First-principles data

We ran r2SCAN on orthorhombic AgCr<sub>2</sub>Te<sub>3</sub>I (Ima2) and found that its volumetric mass density is 6.07 g/cc and its cohesive energy per atom is 2.97 eV per atom.
We ran r2SCAN on tetragonal lanthanum nickel indium hydride La<sub>2</sub>Ni<sub>2</sub>InH<sub>5</sub> (P4/mbm) and found that its volumetric mass density is 6.48 g/cc, its cohesive energy per atom is 3.55 eV per atom and its density of states at the Fermi level is 0.529 per eV per atom.
When monoclinic nickel vanadium oxide NiV<sub>2</sub>O<sub>6</sub> (C2/m) is calculated with r²SCAN+U (remark: the magnetic order is undecided), the total magnetic moment per atom is 0.00 μ_B/atom.
We ran r²SCAN+D4 on orthorhombic BiTeBr (Pnma) and found that its calculated bandgap energy is 1.50 eV. As measured, BiTeBr (P3m1) has an optical gap of 0.55 eV (E parallel to c).
We ran PBE on CrO3 (Ama2) and found that its atomic volume is 18.6 Å³ per atom.
We ran r²SCAN+rVV10 on ZrMn4Ga2Sn (I4/mmm) and found that its volumetric mass density is 7.34 g/cc, its cohesive energy per atom is 3.80 eV per atom and its density of states at the Fermi level is 0.46 per eV per atom.
We ran r²SCAN+rVV10 on TlOF (Cmcm) and found that its enthalpy of formation is -1.27 eV per atom.
We ran r2SCAN on TiOsSi (Pnma) (no spin) and found that its atomic volume is 14.5 Å³ per atom.
We ran PBE on cubic strontium ytterbium gold arsenide SrYbAuAs (F-43m) and found that its volumetric mass density is 8.61 g/cc and its cohesive energy per atom is 3.27 eV per atom.
When TlScSb2O8 (Imm2) is calculated with r²SCAN+rVV10, the enthalpy of formation is -1.92 eV per atom.
When monoclinic CaO<sub>4</sub>H<sub>4</sub>(O<sub>2</sub>) (C2/m) is calculated with r2SCAN, the volumetric mass density is 1.91 g/cc, the energy above the lowest-energy combination of other phases is 278 meV/atom and the cohesive energy per atom is 3.52 eV per atom. Experimentally, CaO4H4(O2) (α, monoclinic) has a density of 2.553 g/cm³ (X-ray density).
We ran PBE on cubic DyH<sub>2</sub> and found that its atomic volume is 11.7 Å³ per atom. As measured, it has a volume of 11.72 Å³/atom (diffraction).
We ran PBEsol+DMFT at 600 K on rhombohedral manganese hafnium oxide MnHfO<sub>3</sub> (R3c) (double counting: following, kelvin: 600) and found that its relative DMFT spectral weight of the magnetic ions at the poorer gap edge (taken as 0 for no gap or a gap set by a wide band) is 7 % and its DMFT lasting moment m averaged over the Mn sites is 4.8 μB.
When orthorhombic tantalum nickel beryllium boride TaNiBe<sub>2</sub>B<sub>2</sub> (Cmmm) is calculated with r2SCAN, the enthalpy of formation is -0.33 eV per atom.
We ran r2SCAN on V2Mn4AlSi (P4/mmm) and found that its atomic volume is 13.5 Å³ per atom.
When monoclinic Al<sub>3</sub>B<sub>2</sub>P<sub>5</sub>O<sub>20</sub> (P2<sub>1</sub>) is calculated with HSE06, the calculated smallest direct gap is 7.88 eV.